Simulation summary

orthorhombic Cr₂B₃ (Cmcm), sheared by +3.6% between the [100] and [001] axes by PBEsol+DMFT => computed VBM–CBM gap 0.00 eV
tetragonal Sr₃Zr₂O₇ (I4/mmm) by vdW-DF2 => computed VBM–CBM gap 3.44 eV
orthorhombic CoNi₃Cu₄ (Cmm2) by HSE06 (remark: doubtful: the cell isn't fully relaxed) => computed VBM–CBM gap 0.00 eV
trigonal Ta₂CrGe₃C₆ (P3m1), constrained to the Ta₂TiGe₃C₆ lattice by HSE06 => computed VBM–CBM gap 0.00 eV
monoclinic ordered Mg₀.₅Zn₀.₅PbP₂O₈ (C2/m) by LDA => computed VBM–CBM gap 1.13 eV
orthorhombic Na₂H₁₁PO₈ (Pmn2₁), -1.5% uniaxial strain parallel to [100] by CAM-B3LYP => computed VBM–CBM gap 10.38 eV
C6H14O5 (C2), at 3 GPa by r2SCAN+rVV10 => computed VBM–CBM gap 6.43 eV
monoclinic ordered Cs₀.₅K₀.₅IO₃ (Pm), (001) plane strained biaxially by -0.75% by DD-RSH-CAM => computed VBM–CBM gap 5.64 eV
tetragonal NaCdAsO₄ (I-4) by r2SCAN+SOC => computed VBM–CBM gap 2.89 eV
trigonal GaB₂NP₂ (P3m1), constrained to the GaB₂NAs₂ lattice by LDA => computed VBM–CBM gap 0.64 eV
Fe3Ge (Pm-3m), +2% uniaxial strain along [001] by SCAN+rVV10 => computed VBM–CBM gap 0.00 eV
orthorhombic sulphur (S) (Pnnm), (010) plane strained biaxially by +1.6% by GW (G0W0@r2SCAN) => computed VBM–CBM gap 3.73 eV; vs measured: unstrained S (native sulfur, Fddd): band gap = 2.6 eV (approximate)
triclinic C₂₈H₂₆N₄S₄ (P-1) by HSE06+D3(BJ) (remark: doubtful: the cell isn't fully relaxed) => computed VBM–CBM gap 1.28 eV
trigonal BaSr₂Ti₃O₉ (P-3m1), (0001) plane strained biaxially by +2.4% by LDA => computed VBM–CBM gap 1.55 eV
WSSe (P-6m2), P-6m2 order with 7% unlike pairs by rev-vdW-DF2 => computed VBM–CBM gap 0.32 eV; vs measured: WSSe (P3m1): optical gap = 1.89 eV (film, 1 layer, 4 K, reflectance contrast and photoluminescence)
Sn6H16O4P2 (P-1), +1.5% biaxial strain in the (100) plane, other dimensions held by optB88-vdW => computed VBM–CBM gap 2.61 eV
orthorhombic Cu₂CdGeS₂Te₂ (Fmm2) by Hartree-Fock => computed VBM–CBM gap 6.80 eV
tetragonal HoBi₂O₄I (P4/mmm) by DD-PBE0 => computed VBM–CBM gap 2.34 eV
monoclinic C₂₄H₂₈N₂O₄ (C2/c), under an applied pressure of 1 GPa by r2SCAN+D3(BJ) => computed VBM–CBM gap 1.73 eV
triclinic H₂InCl₅ (P1), constrained to the H₂GaCl₅ lattice by HSE06+D3 => computed VBM–CBM gap 5.11 eV
NpGa3 (P4/mmm) by HSE06 (remark: not the ground state) => computed VBM–CBM gap 0.00 eV
NbWO4 (Cmmm) by GGA-PBEsol => computed VBM–CBM gap 0.00 eV
WSn2 (Fddd), on the lattice of CrSn2 by LDA => computed VBM–CBM gap 0.00 eV
monoclinic Y₃CoC₄ (C2/m) by GGA-PBEsol => computed VBM–CBM gap 0.00 eV
rhombohedral Ti₃PtS₈ (R-3m), (0001) plane strained biaxially by +1.5% by HSE06+D3 => computed VBM–CBM gap 0.95 eV
tetragonal ordered FeS₀.₂₅Te₀.₇₅ (P4mm) by PBEsol+DMFT => computed VBM–CBM gap 0.00 eV
monoclinic Mn₂FePtNi₈ (Cm), +1.6% biaxial strain in (100), no Poisson relaxation by HSE06 => computed VBM–CBM gap 0.00 eV
Li4LuSc3Te8 (C2/m) by MS1 => computed VBM–CBM gap 0.89 eV
monoclinic CsInSe₃ (Cc), constrained to the CsAlSe₃ lattice by N12-SX => computed VBM–CBM gap 2.64 eV
trigonal ordered Sr₀.₅Ca₀.₅CuAs (P-3m1) by WC => computed VBM–CBM gap 0.00 eV
tetragonal Ba₂MgS₂Br₂ (I4/mmm), +3.6% biaxial strain in (001), no Poisson relaxation by r2SCANh => computed VBM–CBM gap 3.71 eV
LaSn (Cmcm), +1.5% shear strain between [100] and [010] by SCAN+rVV10 => computed VBM–CBM gap 0.00 eV